Simulation summary

When orthorhombic MoF$_{6}$ (+1.5% uniaxial strain parallel to [001]) is calculated with HSE06+D3(BJ), the calculated bandgap is 5.78 eV. When Pt5 Si3 [Pbam] is calculated with PET-OMAD-S (machine-learned potential), the arithmetic mean of the Voigt and Reuss shear moduli is 34.19 GPa, the Hill-averaged Young's modulus is 97.03 GPa, the Voigt-Reuss-Hill Poisson ratio ν$_{VRH}$ is 0.419, the v$_{L}$ (polycrystal) is 4.066 km s⁻¹, the isotropic aggregate V$_{S}$ is 1.519 km s⁻¹ and the Debye temperature Θ$_{D}$ from the average sound velocity is 208.8 K. We ran rVV10 on Mn2AlB2 MAB phase [Cmmm] (+2% uniaxial strain along [001]) and found that its density of states N(E) averaged over approximately E$_{F}$ ± 0.2 eV is 0.539 states/eV per atom, its spin polarisation of the electronic states near the Fermi level is 44.90 % and its largest single-site spin moment (m$_{max}$) is 0.443 Bohr magnetons. In the lab, unstrained Mn2AlB2 (Cmmm) shows an ordered moment of 0.71 μB (for Mn, at 1.6 K, by neutron diffraction). When Pu1 Tl3 [Pm$\bar{3}$m] is calculated with hybrid DFT (HSE06), the average volume per atom is 27.1 Å³ per atom. We ran DFT-PBEsol on CrPt [P4/mmm] (-1% uniaxial strain along [001]) and found that its average volume per atom is 13.4 Å³ per atom. When Hf4 Pt3 Ti1 [Cmmm] is calculated with DFT (r2SCAN), the average volume per atom is 18.4 Å³ per atom. When Br5 Rb2 V1 [I4mm] (-2.4% uniaxial strain parallel to [001]) is calculated with mBEEF, the spin polarisation of the electronic states near the Fermi level is 100 % and the largest single-site spin moment (m$_{max}$) is 2.066 Bohr magnetons. We ran PET-OMat-S (machine-learned potential) on Ag2 Ga1 Pt1 Sc4 [R$\bar{3}$m] and found that its incompressibility is 91 GPa. We ran hybrid DFT (HSE06) on YVO4 [I41/amd] and found that its calculated bandgap is 4.56 eV. Experimentally, it has a band gap of 3.7 eV (host lattice of activated phosphor). We ran DFT (r2SCAN) on Cr6 Fe1 Pt5 [Immm] (in the unit cell of Cr$_{6}$FeCo$_{5}$) (remark: doubtful: a control may not isolate what it is meant to, or may not be quite as described) and found that its net magnetic moment μ is 0.42 μB/atom. When Gd2Co2B3C [P1] (at 3 GPa) is calculated with DFT-PBEsol, the average volume per atom is 12.7 Å³ per atom. We ran DFT-PBEsol on Mn3Cu3Se8 [R-3m] (spins parallel) and found that its net magnetic moment μ is 0.52 μB/atom. We ran DFT-PBEsol on Tl2InBr4Cl [I4mm] (on the lattice of Cs2InBr4Cl) and found that its calculated bandgap is 2.79 eV. When Ba1 O9 Ti4 [Pmmn] is calculated with DFT (r2SCAN), the electron effective mass is 2.19 m₀. When AlAsO4 [C2221] (-2% biaxial strain in the (001) plane) is calculated with HLE16, the hole effective mass m$_{h}$* harmonically averaged over directions is 3.444 m₀. When Mn5Fe2Ni7 [P4/mmm] (+2.4% biaxial strain in the (001) plane) is calculated with hybrid DFT (HSE06), the net magnetic moment μ is 2.39 μB/atom.